{"compound": "LiCNS", "space_group": "P63mc", "method": "PBEsol", "static ε_r": 4.1}
{"compound": "Ga₂AlNAs₂", "space_group": "Imm2, no. 44", "method": "PBEsol", "remark": "doubtful", "θ_D^el [K]": 392.8}
{"compound": "HfSi₇C₈", "space_group": "P3m1, no. 156", "method": "GFN1-xTB (tight binding)", "theoretical E_gap [eV]": 1.23}
{"compound": "MgHgSe₂", "space_group": "Pm, no. 6", "system": "+1% (001) biaxial strain", "method": "PBEsol", "longest Mg–neighbour distance in the first coordination sphere [Å]": 2.592, "ε_⊥ (normal to the (001) plane) [%]": -0.983}
{"compound": "TaRe₂", "space_group": "I4/mmm, no. 139", "method": "PET-OMat-S (machine-learned potential)", "c44 [GPa]": 144.9, "ν_VRH": 0.300, "polycrystalline longitudinal sound velocity [km/s]": 4.952, "polycrystalline transverse sound velocity [km/s]": 2.646, "θ_D^el [K]": 348.9}
{"compound": "HfMoN₂", "space_group": "P3̄m1, no. 164", "method": "r2SCAN", "remark": "doubtful", "average DOS within approximately ±0.2 eV of the Fermi level [states/eV per atom]": 0.255, "⟨v_F⟩ [10⁵ m/s]": 3.691}
{"compound": "Al₂PAs", "space_group": "R3m, no. 160", "system": "+1.5% (112̄0) biaxial strain", "method": "HSE06@PBE", "theoretical E_g^dir [eV]": 2.829}
{"compound": "InSbOF₅", "space_group": "C2/m, no. 12", "method": "SevenNet-0 (machine-learned potential)", "G_H [GPa]": 9.41, "E_Hill [GPa]": 24.84, "ν_VRH": 0.321, "polycrystalline longitudinal sound velocity [km/s]": 2.794, "polycrystalline transverse sound velocity [km/s]": 1.436, "θ_D^el [K]": 190.7}
{"compound": "BiSbO₄", "space_group": "P4̄m2, no. 115", "system": "pressurized to 5 GPa", "method": "revTPSS", "theoretical E_gap [eV]": 0.00}
{"compound": "Ag₂CoBi", "space_group": "Fm3̄m, no. 225", "method": "r2SCAN", "formation energy [eV per atom]": 0.47}
{"compound": "TiW", "space_group": "P21/m", "system": "+1% biaxial strain in the (001) plane", "method": "PBEsol", "V/N [Å³/atom]": 15.9}
{"compound": "VSiO₄", "space_group": "I4₁md, no. 109", "method": "LDA", "maximum site-projected spin moment [μB]": 0.969}
{"compound": "CrGaF₅", "space_group": "Immm, no. 71", "system": "+3% (010) biaxial strain", "method": "PBEsol", "cell length a [Å]": 3.861, "unit-cell parameter b [Å]": 6.172, "c-axis length [Å]": 7.872, "mass density [g/cm^3]": 3.837, "mean nearest-neighbour (NN) spacing [Å]": 1.922, "shortest Ga nearest-neighbour distance [Å]": 1.878}
{"compound": "WO2F2", "space_group": "Pmc21", "system": "-2% biaxial strain in the (100) plane", "method": "rev-vdW-DF2", "strain energy [meV atom⁻¹]": 11.78, "average in-plane stress (tensile positive) [GPa]": -4.680}
{"compound": "Hf₂ZrNbO₈", "space_group": "Pmm2, no. 25", "system": "+1.5% (001) biaxial strain, out-of-plane dimension fixed", "method": "SevenNet-l3i5 (machine-learned potential)", "strain energy [meV atom⁻¹]": 8.561, "average in-plane stress (tensile positive) [GPa]": 7.820}
{"compound": "In₅GaN₆", "space_group": "P3m1, no. 156", "system": "uniaxial strain ε = -3% along [112̄0]", "method": "HSE06", "theoretical E_g^dir [eV]": 0.762}
{"compound": "CsCl-type RuAl", "method": "AM05", "V/N [Å³/atom]": 13.1, "observed": "volume 13.39 Å³/atom (diffraction)"}
{"compound": "Tl₂Ga₂Se₃Te", "space_group": "P3m1, no. 156", "system": "uniaxial strain ε = +2.4% along [112̄0]", "method": "PBE+D3(BJ)", "average transverse strain [%]": -0.728}
{"compound": "Ga₅AlN₆", "space_group": "P31m, no. 157", "system": "+1.5% (0001) biaxial strain", "method": "GFN1-xTB (tight binding)", "strain energy [meV atom⁻¹]": 3.793, "average in-plane stress (tensile positive) [GPa]": 3.047}
{"compound": "hexagonal close-packed Ni", "method": "PBE", "average DOS within approximately ±0.2 eV of the Fermi level [states/eV per atom]": 2.075, "⟨v_F⟩ [10⁵ m/s]": 2.056, "electron spin polarization in an energy window around E_F [%]": -83.33, "G_H [GPa]": 76.45, "E_Hill [GPa]": 202.9, "maximum site-projected spin moment [μB]": 0.604, "observed": "Ni (Fm-3m): Young's modulus 207 GPa (bulk), ordered moment 0.6 μB (for Ni, reduced to saturation at 0 K); Ni (fcc, Fm-3m): shear modulus 78 GPa"}
{"compound": "Ru₃Co₂Ni₃", "space_group": "P4̄m2, no. 115", "method": "PET-OMat-S (machine-learned potential)", "remark": "without LO-TO splitting", "highest phonon wavenumber at q = 0 (without LO–TO splitting) [cm-1]": 242}
{"compound": "CrInF₅", "space_group": "Immm, no. 71", "method": "PBEsol", "formation energy [eV per atom]": -2.25}
{"compound": "KTlTeCl₆", "space_group": "P4₂/mmc, no. 131", "method": "HSE06@PBE", "theoretical E_g^dir [eV]": 3.314}
{"compound": "Ag₂PbO₂", "space_group": "C2/c, no. 15", "method": "revPBE", "formation energy [eV per atom]": -0.49}